DFT results

When tetragonal YNbO4 (space group I41/a) (+1.6% biaxial strain in the (001) plane) is calculated with PET-OMAD-S (machine-learned potential), the cell volume per atom is 12.4 A^3/atom. Experimentally, unstrained YNbO4 (C2/c) has a volume of 12.36 Å³/atom (diffraction).

We ran HSE06 on Nb5V (space group Cmmm) and found that its cell volume per atom is 17.1 A^3/atom.

When chalcopyrite AgAlS2 is calculated with LDA, the cell volume per atom is 20.1 A^3/atom. When it is measured, the volume is 20.80 Å³/atom (diffraction).

We ran LDA on Mg4SeTe3 (space group I-42m, #121) (-0.8% isotropic strain within the (001) plane) and found that its cell volume per atom is 30.2 A^3/atom.

When Al5P2As2Sb (space group Imm2, #44) is calculated with PBEsol, the cell volume per atom is 23.0 A^3/atom.

When BaSrCa2O2S2 (space group P3m1, #156) is calculated with MACE-MPA-0 (machine-learned potential), the cell volume per atom is 25.2 A^3/atom.

When Rb2HfCl2I4 (space group C2/m, #12) (-0.5% uniaxial deformation along [100]) is calculated with HSEsol, the cell volume per atom is 37.0 A^3/atom.

We ran SevenNet-0 (machine-learned potential) on hexagonal Gd2O2S (space group P-3m1) and found that its cell volume per atom is 17.4 A^3/atom. Experiment gives it a volume of 17.12 Å³/atom (diffraction).

When MoSiGe (space group P3212) is calculated with MACE-MPA-0 (machine-learned potential), the cell volume per atom is 14.4 A^3/atom.

When luzonite (Cu3AsS4) (+2% uniaxial deformation along [100]) is calculated with HSE03, the cell volume per atom is 18.6 A^3/atom. Experimentally, unstrained Cu3AsS4 (Pmn21) has a volume of 18.27 Å³/atom (diffraction).

When La3In2 (space group Immm) is calculated with r2SCAN, the cell volume per atom is 32.2 A^3/atom.

We ran r2SCAN on AgMn2InTe4 (space group I-42m, #121) (+1.5% isotropic strain within the (001) plane) and found that its cell volume per atom is 32.9 A^3/atom.